Compound	Space group	System	experimental value	Functional	Result
Cd2SrAs2	P-3m1, trigonal	-	-	r²SCAN	high-frequency dielectric constant 11.24
Cd2PI	Pmc21, orthorhombic	-	-	HSE06+D3	atomic volume 30 Å3/atom
Zn2Na2AsP	P-6m2, hexagonal	-	-	HSE06	calculated smallest direct band-gap energy E_g,dir 1.58 eV
AuHgAgS2	C2/c, monoclinic	-	-	r²SCAN	calculated VBM–CBM gap 1.0 eV
MoN	Pm-3m	-	MoN (P63mc): volume 10.01 Å³/atom (diffraction)	r²SCAN	atomic volume 11 Å3/atom
ordered CaMg0.5Cd1.5	P63/mmc, hexagonal	wavelength: 300, thickness: 10	-	PBEsol	smallest principal plasma frequency ħω_p 4.51 eV; 300 nm reflectivity 51 %; LSPR quality factor −ε′/ε″ (λ = 300 nm) 0.63; lightness index L* 91; a* (+ red, − green) -5; yellowness (b*) 17
B8 MgTe	-	spin-restricted	MgTe (wurtzite, P63mc): formation enthalpy -209.3 kJ/mol, or -1.085 eV/atom (298 K)	r²SCAN	E_f -1.0 eV/atom
CaNbO4H	Pc, monoclinic	-	-	HSE06	calculated VBM–CBM gap 4.3 eV